Calculated properties

compound  symmetry  method  V/N [Å3/atom]  measured
VPd3  Pm-3m  r2SCAN  15  VPd3 (I4/mmm): volume 14.34 Å³/atom (diffraction)